* CsCl-type IrGa [Pm-3m]: GGA-PBE atomic volume 14.3 Å³/atom [observed: volume 13.55 Å³/atom (diffraction)]
* RhGeP [P21/c]: r²SCAN atomic volume 15.7 Å³/atom
* monoclinic AlNi5 [P2/m]: GGA-PBE atomic volume 11.3 Å³/atom
* rhombohedral Zr6CI12 [R-3]: r²SCAN+rVV10 atomic volume 32.5 Å³/atom
* hcp Re [P63/mmc]: GGA-PBE atomic volume 14.9 Å³/atom [observed: volume 14.71 Å³/atom (diffraction)]
* NdAg2Si2 [I4/mmm]: r²SCAN atomic volume 19.1 Å³/atom [observed: volume 18.97 Å³/atom (diffraction)]
* orthorhombic Bi2SrKO6 [Pmc2_1]: GGA-PBEsol atomic volume 15.0 Å³/atom
* Ti2IrCuSn2 [I-42d]: r²SCAN atomic volume 18.8 Å³/atom
* tetragonal ReLaSi [P4/nmm]: r²SCAN atomic volume 22.2 Å³/atom
* NaCl-type lanthanum monoxide: GGA-PBE atomic volume 17.2 Å³/atom
* trigonal SnZn2F6 [P-31m]: r²SCAN atomic volume 14.0 Å³/atom
* trigonal BaZnO2 (barium zinc oxide) [P3_121]: r²SCAN atomic volume 16.8 Å³/atom [observed: volume 16.84 Å³/atom (diffraction)]
* ScW2 [Fd-3m]: r²SCAN atomic volume 18.4 Å³/atom
* triclinic Cs8Sb2O9 [P-1]: r²SCAN atomic volume 26.9 Å³/atom
* tetragonal Rh4SrCsGe4 [P4/mmm]: r²SCAN atomic volume 22.1 Å³/atom
* tetragonal Pt3LaB [P4mm]: r²SCAN atomic volume 16.8 Å³/atom
* orthorhombic NiTh [Cmcm]: GGA-PBE atomic volume 21.7 Å³/atom [observed: NiTh (Pnma): volume 21.61 Å³/atom (diffraction)]
* tetragonal Ga4V2Zr [I4/mmm]: r²SCAN atomic volume 15.5 Å³/atom
* hexagonal W4NaP5 [P6_3/mmc]: GGA-PBE atomic volume 15.9 Å³/atom
* Na2CaCl4 [Imma]: r²SCAN+rVV10 atomic volume 26.7 Å³/atom
* monoclinic AlPO4 (aluminum orthophosphate) [C2/c]: r²SCAN atomic volume 22.9 Å³/atom [observed: volume 22.45 Å³/atom (diffraction)]
* Sc2CO [I41/amd]: r²SCAN atomic volume 11.9 Å³/atom
* V7Fe14Ga3Ge4 [Immm]: r²SCAN atomic volume 12.0 Å³/atom
* Ba2Rh3Ga [R-3m]: r²SCAN atomic volume 20.5 Å³/atom
* MgAu8 [C2/m]: r²SCAN atomic volume 17.5 Å³/atom
* orthorhombic YSbSe [Imm2], no spin: r²SCAN+rVV10 atomic volume 25.2 Å³/atom
* Tl2MgF4 [I4/mmm]: r²SCAN+rVV10 atomic volume 15.9 Å³/atom
* tetragonal Hg2Rb3Cl7 [I4/mmm]: r²SCAN+rVV10 atomic volume 30.3 Å³/atom
* tetragonal Mo4VB2As [I4/mcm]: r²SCAN+rVV10 atomic volume 12.4 Å³/atom
* tetragonal VYSi [P4/nmm]: r²SCAN atomic volume 19.0 Å³/atom
* orthorhombic Ni2CaBaSi2 [Pmc2_1]: r²SCAN atomic volume 22.0 Å³/atom
* LaPtGa [Pnma]: BEEF-vdW atomic volume 22.3 Å³/atom